DFT results

PBEsol run on ordered Hf₀.₅Zr₀.₅Mg₅ [C2/m] finished: average DOS within approximately ±0.4 eV of the Fermi level = 0.655 states/eV per atom, highest Gamma-point phonon wavenumber of the calculated cell = 273.5 1/cm, enthalpy of mixing ΔH_mix from the Cmmm end members HfMg₅ and ZrMg₅ = 0.281 meV atom⁻¹
HSE06 run on ordered Zn₀.₂₅Cd₀.₇₅S₀.₂₅Te₀.₇₅ [R3m] finished: volume per atom = 31.1 A^3/atom
PET-OMAD-S (machine-learned potential) run on LaMo₂Si₂C [P4/mmm], +0.8% uniaxial deformation along [110] finished: E_strain = 0.550 meV atom⁻¹, uniaxial stress (tension positive) = 1.495 GPa
HSE06 run on Cs₃Sc₂AlSb₃H₃ [R3] finished: wavenumber of the lowest-lying optical phonon at the Brillouin zone centre (negative if imaginary) = 37.90 1/cm
r2SCAN run on YNb₂Ru₃ [P4/mmm] finished: ΔEf = -0.35 eV atom⁻¹
PBEsol run on Ag₇Si [Fm3̄m] (remark: without LO-TO splitting) finished: highest phonon wavenumber at q = 0 (without LO–TO splitting) = 193 1/cm
PBEsol run on Ba₂TiTaO₆ [P4/mmm] finished: wavenumber of the lowest-lying optical phonon at the Brillouin zone centre (negative if imaginary) = 97.83 1/cm, basal-plane ρe-ph at 300 K = 15.57 μΩ-cm, ρph(300 K) along c = 17.02 μΩ-cm, dimensionless electron–phonon coupling λel-ph = 0.180, average distance an electron travels between collisions at 300 K = 13.63 nm
HSE06 run on ordered MgS₀.₂₅Te₀.₇₅ [P3m1] finished: calculated VBM–CBM gap = 2.71 eV
PBEsol run on Pb₂CdS₂Se [P3m1] finished: ΔEf = -0.53 eV atom⁻¹
r2SCAN run on CuGeP2 [I-42d], -1% biaxial strain in the (001) plane finished: wavenumber of the lowest-lying optical phonon at the Brillouin zone centre (negative if imaginary) = 107.1 1/cm
PBE0 run on ordered Ag₂Si₀.₅Ge₀.₅Se₃ [Cm] finished: calculated VBM–CBM gap = 0.94 eV
WC run on MgPt2In [Pmm2] finished: average DOS within approximately ±0.2 eV of the Fermi level = 0.275 states/eV per atom, mean Fermi speed = 10.17 10⁵ m/s
DD-RSH-CAM run on Cd4MgTe5 [I-4m2] finished: calculated smallest direct gap = 2.116 eV
HSE06 run on LaPt₂Zn₂ [Fmmm] finished: volume per atom = 19.6 A^3/atom
vdW-DF-C09 run on Sc₃ZnO [Pm3̄m] finished: ΔEf = -1.58 eV atom⁻¹
r2SCAN run on D0a NbNi₃, -0.8% (010) biaxial strain finished: average DOS within approximately ±0.2 eV of the Fermi level = 0.630 states/eV per atom, E_strain = 2.032 meV atom⁻¹, average in-plane stress (σxx + σyy)/2 (tensile > 0) = -3.430 GPa
r2SCAN+D3(BJ)+SOC run on MgYSn₂ [I4/mmm] finished: average DOS within approximately ±0.2 eV of the Fermi level = 0.417 states/eV per atom, mean Fermi speed = 6.748 10⁵ m/s
r2SCAN run on cadmium orthosilicate [P3̄m1] finished: wavenumber of the lowest-lying optical phonon at the Brillouin zone centre (negative if imaginary) = 27.29 1/cm
PBEsol+DMFT run on CaMn₂Sn₂ [I4/mmm] finished: calculated VBM–CBM gap = 0.00 eV
PBEsol run on Sr4OSe3 [P4/mmm] finished: calculated smallest direct gap = 1.571 eV
PBEsol run on InAl2N3 [P-3m1], at 3 GPa finished: calculated smallest direct gap = 3.017 eV
rVV10 run on tungsten ditelluride [P6̄m2] finished: ΔEf = 0.04 eV atom⁻¹; vs measured: WTe2 (Pmn21): formation enthalpy = -38 kJ/mol (single crystal, 298.15 K, fluorine combustion calorimetry)
HSE06 run on MnFeZn₄ [P4/mmm] (remark: doubtful; without LO-TO splitting) finished: highest phonon wavenumber at q = 0 (without LO–TO splitting) = 219 1/cm
PBEsol run on TaNO [C2/m] finished: calculated VBM–CBM gap = 2.22 eV; vs measured: band gap = 2.03 eV (powder, optical)